| Compound | Symmetry | Case | Theory | Remark | Cell volume per atom [Å³/atom] | experiment |
|---|---|---|---|---|---|---|
| α-calcium fluoride | - | under uniaxial strain of +0.5% in the [111] direction | hybrid DFT (HSE06) | - | 14 | unstrained CaF2 (Fm-3m): volume = 13.59 Å³/atom (diffraction) |
| MnFePd2Ni4 | Pmm2 | - | PET-OMat-S (machine-learned potential) | - | 12 | - |
| Mg$_{2}$Ag$_{3}$Cd$_{3}$ | P$\bar{6}$m2 | under uniaxial strain of -1.6% in the [1$\bar{1}$00] direction | DFT-PBEsol | - | 18 | - |
| Ta4VCr5 | P4/mmm | - | MACE-MPA-0 (machine-learned potential) | - | 15 | - |
| CsCl-type tin telluride | - | at p = 8 GPa | PET-OMAD-S (machine-learned potential) | - | 24 | SnTe (Fm-3m) at ambient pressure: volume = 31.45 Å³/atom (diffraction) |
| C13H6F3I2N | P212121 | at 6 GPa | rVV10 | doubtful: the cell isn't fully relaxed | 11 | C13H6F3I2N (P212121) at ambient pressure: volume = 13.91 Å³/atom (120 K, diffraction) |
| Mn$_{6}$GaGe | P4/mmm | +1% isotropic strain within the (100) plane | DFT-PBEsol | - | 12 | - |
| Sn$_{7}$Ge$_{5}$Si$_{2}$ | Cm | - | DFT (r2SCAN) | - | 28 | - |
| Hf$_{3}$ZrNi$_{4}$Ga$_{2}$Sb$_{2}$ | C2 | under uniaxial strain of -1.2% in the [001] direction | DFT (r2SCAN) | - | 18 | - |
| ScAgS$_{2}$ | P3m1 | - | DFT (r2SCAN) | - | 21 | - |
| GeSb6S10 | R-3m | +1.5% biaxial strain in the (0001) plane | rev-vdW-DF2 | - | 24 | - |
| Sc4S | Cmce | - | TM | - | 23 | - |
| BaSrCaPbSe$_{4}$ | P1 | - | DFT (r2SCAN) | - | 31 | - |
| carbon disulfide | P4$_{2}$/mnm | at p = 2 GPa | vdW-DF3-opt1 | - | 21 | - |
| Pt$_{3}$Ge | Imma | - | hybrid DFT (HSE06) | - | 15 | - |
| WRu$_{2}$Al$_{6}$ | Fmmm | - | DFT-PBEsol | - | 14 | - |
| Sc$_{4}$P$_{2}$SbAsO$_{16}$ | Immm | under uniaxial strain of +1.2% in the [010] direction | DFT (r2SCAN) | - | 10 | - |
| TaCu$_{5}$ | C2/m | - | DFT (r2SCAN) | - | 13 | - |
| InSc$_{2}$Al$_{4}$N$_{7}$ | R3m | -1% isotropic strain within the (0001) plane | PET-MAD-S 1.6 (machine-learned potential) | - | 12 | - |
| VAg$_{5}$Zn$_{4}$ | P4/mmm | - | PET-OMat-S (machine-learned potential) | - | 16 | - |
| Ta$_{4}$Au | Fmmm | -0.8% isotropic strain within the (001) plane | EAM (force field) | doubtful: it relaxed to a cell whose proportions differ from the given one's by over 8% | 18 | - |
| Pt$_{2}$Ag$_{5}$Au$_{5}$ | Pmmm | - | DFT (r2SCAN) | - | 17 | - |
| Hf$_{4}$NiPd$_{7}$Al$_{4}$ | P$\bar{4}$3m | - | MACE-MPA-0 (machine-learned potential) | - | 16 | - |
| Hf$_{3}$TiS$_{4}$Se$_{4}$ | P$\bar{3}$m1 | +1.5% isotropic strain within the (0001) plane | rev-vdW-DF2 | - | 23 | - |
| Sn2ZrSe5Te | P3m1 | - | r2SCAN+rVV10 | - | 27 | - |
| strontium metatantalate | C2/m | +1.5% isotropic strain within the (100) plane | DFT-PBEsol | - | 15 | unstrained SrTa2O6 (Pnma): volume = 13.12 Å³/atom (diffraction) |
| Sn$_{4}$B$_{2}$TeSe | P$\bar{6}$m2 | - | hybrid DFT (HSE06) | - | 20 | - |
| Ba$_{2}$TlPCl$_{2}$ | P$\bar{6}$m2 | +3% isotropic strain within the (0001) plane | MS2 | - | 36 | - |
| Ta$_{5}$Bi | Cmmm | - | DFT-PBEsol | - | 19 | - |
| MnSnPb | Ima2 | - | hybrid DFT (HSE06) | doubtful | 24 | - |
| Mo3GeSi5 | I4mm | - | DFT-PBEsol | - | 14 | - |
| MoSiO$_{2}$ | P3m1 | - | DFT (LDA) | - | 11 | - |